First-principles data

Calculations on Mg substituting for Ag in Ag3TaSSe3 (R3m) (1 in 12) with GGA-PBEsol yield a calculated widest gap near the Fermi level of 1.189 eV and a calculated gap between filled and empty levels of 0.000 eV.
Calculations on a substitutional P impurity at the Si site (next to 2 Ge and 2 Si) in ordered Si$_{0.5}$Ge$_{0.25}$Sn$_{0.25}$ (I2$_{1}$2$_{1}$2$_{1}$, No. 24) (1 in 16) with HSE06 hybrid DFT yield a calculated widest gap near the Fermi level of 0.344 eV and a calculated gap between filled and empty levels of 0.000 eV.
With r2SCAN+rVV10, we obtain for a substitutional Sn impurity at the Ir site in KPbIrH$_{6}$ (P3m1, No. 156) (12.5% Sn) a calculated widest gap near the Fermi level of 1.478 eV and a calculated gap between filled and empty levels of 0.000 eV.
Experimentally, undoped Zn2SiO4 (willemite, R-3) has a band gap of 5.4 eV. Calculations on Co substituting for Si in Zn2SiO4-V (Imma) (1 in 4) with r2SCAN+rVV10 yield a calculated widest gap near the Fermi level of 0.887 eV and a calculated gap between filled and empty levels of 0.513 eV.
Calculations on S substituting for Br (6-fold site) in CsLi2BaBr5 (P4/mmm) (1 in 20) with HSE06 hybrid DFT (remark: doubtful: the run may have ended in a false, metastable or unconverged electronic or spin state) yield a calculated widest gap near the Fermi level of 3.950 eV and a calculated gap between filled and empty levels of 0.000 eV.
With DD-PBE0, we obtain for LaP$_{2}$ (Cc, No. 9) a calculated widest gap near the Fermi level of 0.837 eV and a calculated gap between filled and empty levels of 0.837 eV.
With GGA-PBEsol, we obtain for a substitutional Sr impurity at the Ba site in Ba$_{2}$TiSnO$_{6}$ (Amm2, No. 38) (1 in 6) a calculated widest gap near the Fermi level of 2.353 eV and a calculated gap between filled and empty levels of 2.353 eV.
Calculations on a neutral Zn vacancy (next to 4 S) in Cd4Zn2S5Te (P3m1) (36-atom cell) with DFT-LDA (remark: doubtful: the moment doesn't fit the electron count, so bands are partly filled on this k-mesh) yield a calculated widest gap near the Fermi level of 0.681 eV and a calculated gap between filled and empty levels of 0.000 eV.
Experimentally, La2MoO6 (I41/acd) has an optical gap of 3.65 eV (at an unstated temperature, by reflection spectroscopy, on a powder). With HSE06 hybrid DFT, we obtain for La$_{2}$MoO$_{6}$ (I4$_{1}$/acd, No. 142) a calculated widest gap near the Fermi level of 4.271 eV and a calculated gap between filled and empty levels of 4.271 eV.
Calculations on a neutral As-on-In antisite (next to 1 As and 3 P) in In2PAs (Pca21) (32-atom cell) with TASK yield a calculated widest gap near the Fermi level of 0.746 eV and a calculated gap between filled and empty levels of 0.746 eV.
Calculations on a neutral O interstitial in Rb2HgC4N4 (I41/amd) (44-atom cell) with r2SCAN+rVV10 yield a calculated widest gap near the Fermi level of 3.797 eV and a calculated gap between filled and empty levels of 1.795 eV.
Calculations on a substitutional Ga impurity at the Cd site (site 4 of 7) in ordered Cd$_{0.875}$Hg$_{0.125}$Se$_{0.875}$Te$_{0.125}$ (P3m1, No. 156) (4.76% Ga) with HSE06 hybrid DFT yield a calculated widest gap near the Fermi level of 0.506 eV and a calculated gap between filled and empty levels of 0.000 eV.
Calculations on a substitutional As impurity at the Se site in Cu$_{3}$NbS$_{3}$Se (R3m, No. 160) (1 in 4) with r2SCAN meta-GGA yield a calculated widest gap near the Fermi level of 1.534 eV and a calculated gap between filled and empty levels of 0.000 eV.
With GGA-PBEsol, we obtain for Cd$_{6}$S$_{5}$Se (C222, No. 21) a calculated widest gap near the Fermi level of 0.902 eV and a calculated gap between filled and empty levels of 0.902 eV.
Calculations on Cd$_{3}$In$_{2}$O$_{6}$ (R3m, No. 160) with B3LYP yield a calculated widest gap near the Fermi level of 1.647 eV and a calculated gap between filled and empty levels of 1.647 eV.
With TASK, we obtain for C substituting for N in AlBNP (Pmc21) (1 in 8) a calculated widest gap near the Fermi level of 0.760 eV and a calculated gap between filled and empty levels of 0.000 eV.
Experiment gives undoped SiO2 (phase not stated) a band gap of 9.0 eV (300 K). Calculations on a substitutional Br impurity at the O site (site 1 of 3) in moganite (SiO$_{2}$) (1 in 24) with HSE06 hybrid DFT yield a calculated widest gap near the Fermi level of 3.189 eV, a calculated gap between filled and empty levels of 2.697 eV, a net spin moment of the cell of 1 μB and a largest spin moment on one atom of 0.137 μB.
Calculations on a neutral interstitial O atom in ordered YIn$_{1.5}$Al$_{1.5}$N$_{4}$ (P-4, No. 81) (32-atom cell) with TASK yield a calculated widest gap near the Fermi level of 1.213 eV and a calculated gap between filled and empty levels of 1.213 eV.
Calculations on neutral interstitial Hg in ordered Cd$_{0.2}$Hg$_{0.2}$Zn$_{0.6}$Te (P1, No. 1) (30-atom cell) with DFT-LDA yield a calculated widest gap near the Fermi level of 0.505 eV and a calculated gap between filled and empty levels of 0.505 eV.
Calculations on CuRhSiS$_{4}$ (Imma, No. 74) with HISS yield a calculated widest gap near the Fermi level of 2.116 eV and a calculated gap between filled and empty levels of 2.116 eV.
Calculations on ordered In$_{0.25}$Ga$_{0.25}$Al$_{0.5}$N (I-42m, No. 121) with TASK yield a calculated widest gap near the Fermi level of 3.059 eV and a calculated gap between filled and empty levels of 3.059 eV.
Calculations on a substitutional Rh impurity at the Ge site in pyrite-type GeN$_{2}$ (1 in 16) with r2SCAN+D3(BJ)-ATM (remark: doubtful: the moment doesn't fit the electron count, so bands are partly filled on this k-mesh) yield a calculated widest gap near the Fermi level of 2.638 eV and a calculated gap between filled and empty levels of 0.000 eV.
Calculations on S substituting for O (site 1 of 4) in BaCaSn2O6 (Pmn21) (1 in 24) with HSE06 hybrid DFT yield a calculated widest gap near the Fermi level of 2.354 eV and a calculated gap between filled and empty levels of 2.354 eV.
Calculations on a substitutional Sn impurity at the Cu site in Cu$_{2}$HgSiS$_{4}$ (Pmn2$_{1}$, No. 31) (1 in 8) with HSE06 hybrid DFT yield a calculated widest gap near the Fermi level of 1.305 eV and a calculated gap between filled and empty levels of 0.000 eV.